DFT results

Crystal  Space group  System  Functional  Remark  Result  measured
HfNbTi₂O₈  Cmm2, no. 35  P = 10 GPa  PBEsol  doubtful  density of states within about 0.4 eV of the Fermi level 0.348 states/eV per atom; spin polarisation near the Fermi level 26.74 %  -
zinc-blende GaAs  -  -  GFN1-xTB (tight binding)  -  shear modulus (Hill average) 29.31 GPa; Young's modulus (Hill average) 74.85 GPa; elastic constant C11 83.56 GPa; elastic constant C12 42.15 GPa; elastic constant C44 36.99 GPa; Poisson's ratio (Hill average) 0.277  shear modulus 47 GPa (polycrystal, 298 K), Young's modulus 117 GPa, C11 118.77 GPa (β-ZnS type, single crystal, 298 K), C12 53.84 GPa (zincblende, single crystal, 298 K, adiabatic), C44 60 GPa (cubic), Poisson's ratio 0.23
Ga7AlAs6Sb2  Pm  on the lattice of Ga7AlP6Sb2  PBE  -  computed smallest direct gap 0.291 eV  -
W₃MoS₆Se₂  P3m1, no. 156  uniaxial [112̄0] strain of -1.5%  PBE+D3(BJ)  -  lattice constant a 3.177 Å; lattice constant c 24.57 Å; density 7.783 g/cm³; mean distance to the nearest neighbour 2.420 Å; shortest distance from W to its first shell of neighbours 2.398 Å; longest distance from W to its first shell of neighbours 2.530 Å  -
HfZr3O8  Amm2  -0.5% biaxial strain in the (001) plane  PET-OMat-S+D3(BJ) (machine-learned potential)  -  energy relative to the unstrained cell 0.991 meV/atom; mean in-plane stress, positive in tension -2.843 GPa  -
BaTiO₃  Amm2, no. 38  -2.4% equibiaxial strain in (100)  HSE06  -  computed band gap 3.55 eV  unstrained BaTiO3 (perovskite, P4mm): band gap 3.3 eV (approximate)
CdMgSSe  P3m1, no. 156  +1% equibiaxial strain in (112̄0)  B3LYP  -  computed smallest direct gap 2.501 eV  -
ZrAs  Fm3̄m, no. 225  -  LDA  -  lattice constant a 5.362 Å; density 7.160 g/cm³; mean distance to the nearest neighbour 2.681 Å  a = 5.434 Å (B1)
Bi₂Te₃  Pnma, no. 62  -  GFN1-xTB (tight binding)  -  volume 29.1 Å³/atom  Bi2Te3 (R-3m): volume 33.95 Å³/atom (diffraction)
cubic Cs₃Sb  Fm3̄m, no. 225  uniaxial [110] strain of -1.2%  PBEsol  -  lowest optical phonon at the zone centre (negative if imaginary) 39.99 cm⁻¹  -
La2RuAlO6  I4/m  -  PBE  -  lattice constant a 5.489 Å; lattice constant c 7.882 Å; density 7.019 g/cm³; mean distance to the nearest neighbour 2.037 Å  -
ordered W₀.₅Mo₀.₅Al₅  P312, no. 149  -  EAM (force field)  -  volume 17.0 Å³/atom  -
BiBPAs  R3m, no. 160  -  PET-OMAD-S (machine-learned potential)  without LO-TO splitting  highest zone-center phonon frequency 621 cm-1  -
InGaPAs  P3m1, no. 156  +2% equibiaxial strain in (0001)  r2SCAN+D3(BJ)  -  energy relative to the unstrained cell 8.810 meV/atom; mean in-plane stress, positive in tension 2.894 GPa  -
Ca6BiPbN2  Fm-3m  -  PET-OMat-S (machine-learned potential)  -  longitudinal speed of sound in a polycrystal 4.749 km/s; transverse speed of sound in a polycrystal 2.940 km/s; elastic Debye temperature 335.4 K  -
Au₄InP  F4̄3m, no. 216  -  rSCAN  doubtful  density of states within about 0.2 eV of the Fermi level 0.381 states/eV per atom  -